First-principles data

Sr2Rh3Sn (R-3m) by WC (remark: doubtful: it includes the strain energy of another functional's geometry) → E_form -0.51 eV per atom
LiBeP (P4/nmm), -0.75% uniaxial strain along [001] by LDA (VWN) → harmonic mean of the directional hole effective masses 0.354 m₀
Al3Cu2 (I4/mmm), at 4 GPa by DFT-r2SCAN (remark: without LO-TO splitting) → top zone-centre optical mode 327 cm^-1
tetragonal Pd3Hg intermetallic (I4/mmm, #139), using the Pd3In cell parameters by r²SCAN+SOC → mean density of states in a window of roughly ±0.2 eV centred on E_F 0.837 states/eV per atom, Fermi velocity averaged over the Fermi surface 2.237 10⁵ m/s
cubic Fe3Si (iron silicide) (Fm-3m, #225), -3.6% [110] uniaxial strain, lateral dimensions fixed by MACE-MPA-0 (machine-learned potential) → strain energy 16.42 meV/atom, σ_uniaxial (tensile > 0) -13.55 GPa
L10 FePt (P4/mmm), at 6 GPa by PBEsol+DMFT → largest long-lived d-shell local moment in the paramagnetic state 2.593 Bohr magnetons, highest instantaneous on-site magnetic moment of the d electrons 2.821 Bohr magnetons
orthorhombic MoW3 intermetallic (Immm, #71), biaxial ε_∥ = -1%, (010) plane by DFT-HSE06 (remark: without LO-TO splitting) → top zone-centre optical mode 275 cm^-1
hexagonal InGaBP3 (P6_3mc, #186) by DFT-PBEsol → lowest zone-centre optic mode frequency (negative when imaginary) 39.29 cm^-1
ZrMoSi2 (P21/m) by DFT-PBEsol → atomic volume 15.6 Å^3/atom
orthorhombic Cs2VI3F (Immm, #71), +1% [010] uniaxial strain by DFT (LDA) → mean density of states in a window of roughly ±0.2 eV centred on E_F 0.460 states/eV per atom, spin polarization near the Fermi level 100 %, maximum site-projected spin moment 2.901 Bohr magnetons
rhombohedral Hf5Si (hafnium silicide) (R32, #155) by PET-OMat-S (machine-learned potential) → lowest zone-centre optic mode frequency (negative when imaginary) 43.20 cm^-1
KBaSb (P63/mmc) by DFT-r2SCAN → harmonic mean of the directional hole effective masses 0.208 m₀
orthorhombic WRh intermetallic (Pmma, #51), +2.4% biaxial (010) strain at constant perpendicular cell length by r²SCAN+SOC → calculated electronic band gap 0.00 eV; vs experimental value: unstrained WRh (phase not stated): band gap = 0 eV (a metal, no gap)
tetragonal Mg4VO5 (magnesium vanadium oxide) (I4/m, #87) by DFT-PBEsol (remark: not the ground state) → lowest zone-centre optic mode frequency (negative when imaginary) 251.3 cm^-1
rhombohedral SrSnO3 (strontium tin oxide) (R-3, #148) by DFT-HSE06 → atomic volume 14.7 Å^3/atom; vs experimental value: SrSnO3 (Pnma): volume = 13.07 Å³/atom (diffraction)
TaZr2Mn (Immm), on the lattice of TaNb2Mn by DFT-HSE06 → mean density of states in a window of roughly ±0.2 eV centred on E_F 0.661 states/eV per atom, Fermi velocity averaged over the Fermi surface 4.360 10⁵ m/s